Simulation summary

Formula  Space group  Case  Method  Remark  Average volume per atom [Å3/atom]  measured
Chevrel-phase NaMo₆Se₈  -  +1% biaxial strain in the (10-10) plane  DFT-PBEsol  -  20.4  unstrained NaMo6Se8 (R-3): volume 20.66 Å³/atom (300 K, diffraction)
Ba₃ZrNb₂O₉  No. 123  -  SevenNet-l3i5 (machine-learned potential)  -  14.7  -
RbVBr₃  No. 194  -  DFT-PBEsol  doubtful: the run may have ended in a false, metastable or unconverged electronic or spin state  27.5  volume 29.85 Å³/atom (diffraction)
α-Mg₃Sb₂  -  -  SevenNet-0 (machine-learned potential)  -  26.7  volume 26.18 Å³/atom (diffraction)
Ni₂NCl  No. 115  -  DFT (LDA)  -  12.0  -
Pb2TiFeO6  P4/mmm  -  r²SCAN+rVV10  -  11.8  -
monoclinic AlNbO₄  -  -  DFT-PBE  -  12.1  -
TiCoNiGa  P4mm  -  DFT-PBE  -  12.9  -
ZrNb2MoN4  P2/m  -0.8% uniaxial strain along [010]  MACE-MPA-0 (machine-learned potential)  -  11.1  -
Cd₆SSe₅  No. 156  -  DFT (LDA)  -  26.4  -
ordered In₀.₂₅Ga₀.₅Sc₀.₂₅N  No. 111  -1% uniaxial strain along [100]  MACE-MPA-0 (machine-learned potential)  -  13.4  -
ordered Sc₀.₂₅Ga₀.₅Al₀.₂₅N  No. 156  at 16 GPa  PET-OMAD-S (machine-learned potential)  -  10.9  -